Computed values

Compound	Space group	Case	Method	Remark	Result	experiment
NbCoSi	F-43m	-	LDA	-	reciprocal of the direction-averaged inverse hole effective mass 0.523 m_0	-
Mg2Pb5S5Se2	Cm	-1% uniaxial strain along [010]	HSE06	-	computed minimum direct band gap 1.310 eV	-
Li4ZnP2 (lithium zinc phosphide)	R-3m	-	r2SCAN	-	reciprocal of the direction-averaged inverse hole effective mass 0.652 m_0	-
SnTeS4	P2/m	+4.5% shear strain between [100] and [010]	LDA	-	electron effective mass m* 0.42 m_0	-
GeSi3	P-4m2	on the lattice of SnSi3	LDA	-	computed minimum direct band gap 0.697 eV	-
ZnSe2 (zinc selenide)	Fm-3m	-	HSE06	-	DOS within ~0.2 eV of EF 0.484 states/eV per atom; mean Fermi velocity ⟨vF⟩ 10.41 10⁵ m/s	-
Y4Sb3Bi	Pmmm	-	HSE06	doubtful: it includes the strain energy of another functional's geometry	energy difference ΔE with respect to the I4/mmm ordered configuration -0.571 meV per atom	-
Co-Cu-In compound Co4CuIn3	P4/mmm	-	r2SCAN	-	mean atomic volume 14.3 Å³/atom	-
ZrNbFe2P2 (zirconium niobium iron phosphide)	Pmn2_1	applied [001]–[010] shear of +3%	HSE06	-	computed VBM–CBM gap 0.00 eV	-
Y2Pd3ZnSi4 (yttrium palladium zinc silicide)	P-4m2	+2% isotropic strain within the (001) plane	r2SCAN+D3(BJ)	-	mean atomic volume 17.0 Å³/atom	-
ZnSc2HfO6	P-6m2	-	r2SCAN	-	mean atomic volume 12.2 Å³/atom	-
W2SnS5Te	Cm	-	PET-MAD-S 1.6+D3(BJ) (machine-learned potential)	doubtful: it relaxed to a cell whose proportions differ from the given one's by over 8%	lowest zone-center optical phonon frequency (negative if imaginary) 57.55 cm^-1	-
C10H8I2N2Pt	C2/c	-	r2SCAN+D3(BJ)-ATM	doubtful	electron effective mass m* 2.81 m_0	-
Ba2CoLiN (barium cobalt lithium nitride)	P4/mmm	lattice parameters set to Ba2CoAgN values	HSE06	-	magnetic moment 0.05 Bohr magnetons per atom	-
MnCN2	P6_3/mmc	-	HSE06	not the ground state; without LO-TO splitting	highest-frequency Γ mode without LO–TO splitting 2282 cm^-1	-
In3Al2P3As2	R3m	at 4 GPa	HSE06	-	computed VBM–CBM gap 1.57 eV	-
Ta-Nb-Co compound TaNbCo4	F-43m	-	r2SCAN	-	DOS within ~0.2 eV of EF 1.471 states/eV per atom	-
Ti-Cu-In compound Ti3Cu2In3	P-62m	-	PBEsol	-	formation energy from the elements -0.17 eV/atom	-
Co-Pd compound CoPd3	Pmmn	parallel (FM) spin order	PBEsol	-	DOS within ~0.4 eV of EF 1.339 states/eV per atom; spin polarization ratio near the Fermi energy -62.14 %; largest local spin magnetic moment μ_spin 2.071 μB	CoPd3 (alloy, Fm-3m): ordered moment 2 μB (for Co, neutron diffuse scattering)
PdAgCuS4	Imma	at 1.5 GPa	PBEsol	doubtful: the average over energy may be far from the value at the Fermi level itself, and can even change the other way	DOS within ~0.4 eV of EF 0.508 states/eV per atom	-
Pd4Ag2ZnGa	P4/mmm	-	WC	-	DOS within ~0.2 eV of EF 0.282 states/eV per atom	-
Sc4AsTeSeS	P2/m	lattice parameters set to Sc4SbTeSeS values	r2SCAN	-	DOS within ~0.2 eV of EF 0.523 states/eV per atom	-
Ti-Co compound Ti2Co7	C2/m	-	MACE-MPA-0 (machine-learned potential)	without LO-TO splitting	highest-frequency Γ mode without LO–TO splitting 377 cm^-1	-
CrGaF6 (chromium gallium fluoride)	R-3	-	r2SCAN	doubtful: it includes the strain energy of another functional's geometry	formation energy from the elements -2.97 eV/atom	-
TiZrVTe6 (titanium zirconium vanadium telluride)	Cm	-	PBEsol+DMFT	-	max. long-lived d moment (PM state) 1.813 μB; max. d-shell μ_inst 2.431 μB; quasiparticle mass enhancement 2.534	-
ilmenite MgSnO3	-	-	r2SCAN	-	elastic stiffness coefficient c33 249.7 GPa; elastic stiffness coefficient c44 78.30 GPa; Poisson's ratio νH in the Hill approximation 0.275; speed of sound (longitudinal, polycrystalline) 7.015 km/s; transverse wave speed cT in a polycrystalline solid 3.908 km/s; θD from elastic constants 577.6 K	-
MgCl2 (magnesium chloride)	-	sheet, under an in-plane biaxial strain of +1%	LDA	-	electron affinity 2.39 eV	-
GeIn2S4	I-4m2	-	PET-OMAD-S (machine-learned potential)	without LO-TO splitting	highest-frequency Γ mode without LO–TO splitting 308 cm^-1	-
CdCrSi4O10	P4/ncc	-	HISS	-	electron effective mass m* 0.55 m_0	-
NiSi (nickel silicide)	C2/c	-	r2SCAN	-	D_calc 6.467 g/cm^3; mean nearest-neighbor separation 2.338 Å; a-axis length 4.674 Å; lattice parameter b 10.49 Å; c-axis lattice parameter 4.167 Å; lattice angle β of the conventional cell 119.2 deg	NiSi (orthorhombic, Pnma): density 5.92 g/cm³ (theoretical density)
Li2NbVS4 (lithium niobium vanadium sulfide)	P-6m2	-	LDA	-	elastic stiffness coefficient c13 44.64 GPa; elastic stiffness coefficient c33 147.0 GPa; elastic stiffness coefficient c44 59.06 GPa; Poisson's ratio νH in the Hill approximation 0.212; speed of sound (longitudinal, polycrystalline) 6.658 km/s; transverse wave speed cT in a polycrystalline solid 4.023 km/s	-
Cr-Fe-Ni compound CrFe2Ni5	I4/mmm	-	SCAN+rVV10	-	magnetic moment 1.40 Bohr magnetons per atom	-